crystal	symmetry	system	expt.	functional	volume [Å³ per atom]
Cs2TiCl6	Fm-3m	-	volume 29.64 Å³/atom (diffraction)	PBE	32.8
trigonal BaHg2P2	#164	-	-	LDA	24.3
tetragonal NbRuCoAl	#99	under uniaxial strain of -1% in the [001] direction	-	PBEsol	13.5
rutile VO2	P42/mnm	-	volume 9.77 Å³/atom (diffraction)	PBE	10.0